DFT results

At the DFT (PBEsol) level, WMo₂Cr (F4̄3m) (under biaxial strain of -0.75% in the (001) plane) shows a lowest optical phonon at the zone centre (negative if imaginary) of 185.6 cm⁻¹.
At the PBEsol+D3 level, I4BrF3 (Imm2) shows a formation energy of -1.10 eV/atom.
At the MACE-MPA-0 (machine-learned potential) level, Al₂B₃As₃Sb₂ (Imm2) (remark: doubtful: it relaxed to a cell whose proportions differ from the given one's by over 8%) shows an elastic Debye temperature of 323.6 K.
At the rev-vdW-DF2 level, Pd₇Sn (Fm3̄m) shows a density of states within about 0.2 eV of the Fermi level of 1.239 states/eV per atom.
At the vdW-DF3-opt1 level, CsCaLaCl₆ (P312) (remark: doubtful) shows a hole mass (harmonic mean over directions) of 2.189 m_e.
At the AM05 level, NiAs-type magnesium telluride (under biaxial strain of +1% in the (0001) plane) (remark: without LO-TO splitting) shows a highest zone-center phonon frequency of 303 cm-1.
At the DFT (PBEsol) level, WZrO₄ (Imm2) shows an elastic Debye temperature of 203.2 K.
According to DFT (r2SCAN), vacancy-ordered double perovskite Rb₂SeBr₆ (Fm3̄m) has a formation energy of -1.17 eV/atom.
According to r2SCAN+D3(BJ), HfZrSnS₆ (R3) (under 0.5 GPa) has a calculated smallest direct gap of 1.326 eV.
According to SevenNet-0 (machine-learned potential), Y₆Ag₃AuIn₂ (I4mm) has a transverse speed of sound in a polycrystal of 1.249 km/s and an elastic Debye temperature of 144.1 K.
According to GW (G₀W₀@PBE), bromosilane (SiH₃Br) (Cmc2₁) (under 3 GPa) has a calculated smallest direct gap of 6.802 eV.
According to vdW-DF-C09, Cu3ScS4 (Cmmm) has a volume of 15.4 Å³/atom.
According to DFT (r2SCAN), Y₂Rh₄AlGa₃ (Amm2) has a volume of 17.7 Å³/atom.
At the DFT (r2SCAN) level, In₂Ga₃N₂As₃ (Imm2) shows a volume of 19.5 Å³/atom.
According to PET-MAD-S 1.6 (machine-learned potential), CsRbLi₂S₂ (P4mm) has a bulk modulus of 22 GPa.
According to CHGNet 0.3.0 (machine-learned potential), zinc germanium arsenide (ZnGeAs₂) (R3m) has a volume of 23.8 Å³/atom. Experiment gives ZnGeAs2 (I-42d) a volume of 22.40 Å³/atom (diffraction).
At the HSE06+D3 level, Mo2SSe2Te (Pm) (-2% biaxial strain in the (001) plane) shows a calculated band gap of 1.45 eV.
At the DFT (r2SCAN) level, ordered In₀.₈Al₀.₂P (R3m) shows a lowest optical phonon at the zone centre (negative if imaginary) of 41.62 cm⁻¹, a mean lattice thermal conductivity at 300 K of 33.04 W/(m K), a lattice thermal conductivity across the c axis at 300 K of 37.61 W/(m K) and a mean lattice thermal conductivity at 300 K with a single isotope of each element of 33.21 W/(m K).
At the hybrid DFT (HSE06) level, ZrTa2C (Cmmm) (-1% biaxial strain in the (001) plane) shows a volume of 15.9 Å³/atom.
At the optB88-vdW level, NaIrF₆ (R3̄) shows a density of states within about 0.2 eV of the Fermi level of 0.921 states/eV per atom, a spin polarisation near the Fermi level of -100 % and a largest spin moment on one atom of 1.241 μB.
At the DFT (PBEsol) level, Ra₂LaMoO₆ (Fm3̄m) (under biaxial strain of -0.5% in the (001) plane) shows a volume of 16.0 Å³/atom.
At the r2SCAN+rVV10 level, W₂OF₈ (C2/m) (under biaxial strain of +3.6% in the (001) plane, other dimensions fixed) (remark: without LO-TO splitting) shows a highest zone-center phonon frequency of 851 cm-1.
At the hybrid DFT (HSE06) level, HfZrTa₂N₂ (Imma) shows a calculated band gap of 0.00 eV.
At the DFT (LDA) level, Ca₂HgI₄ (R3̄m) (remark: without LO-TO splitting) shows a highest zone-center phonon frequency of 243 cm-1.
According to SevenNet-l3i5 (machine-learned potential), VGaF₆ (R3̄) (under biaxial strain of +1.5% in the (0001) plane) (remark: without LO-TO splitting) has a highest zone-center phonon frequency of 643 cm-1.
According to DFT (PBEsol), fluorite-type cobalt disilicide (Fm3̄m) (under biaxial strain of +1% in the (111) plane) has a resistivity times mean free path, ρλ (in the basal plane) of 9.387 10⁻¹⁶ Ω m², a resistivity times mean free path, ρλ (along c) of 9.250 10⁻¹⁶ Ω m², an energy relative to the unstrained cell of 2.894 meV/atom and a mean in-plane stress, positive in tension of 3.593 GPa.
At the DFT (LDA) level, tin monosulfide (SnS) (P3m1) shows a calculated smallest direct gap of 1.154 eV. When SnS (alpha-SnS, orthorhombic Pnma) is measured, the smallest direct gap is 1.3 eV (single crystal, 300 K, spectroscopic ellipsometry).
At the DFT (PBEsol) level, BaBi₂S₂O₄ (C2) shows a volume of 20.1 Å³/atom.
At the DFT (LDA) level, TiRuCu2 (P4/mmm) shows a volume of 12.3 Å³/atom.
At the HISS level, WIr₂Ni (I4/mmm) shows a calculated band gap of 0.00 eV.
At the DFT (LDA) level, Al₂Se₂S (Cm) (remark: doubtful) shows a hole mass (harmonic mean over directions) of 0.801 m_e.
At the hybrid DFT (HSE06) level, Cs₂P₂SO₅ (Imm2) shows a calculated smallest direct gap of 5.573 eV.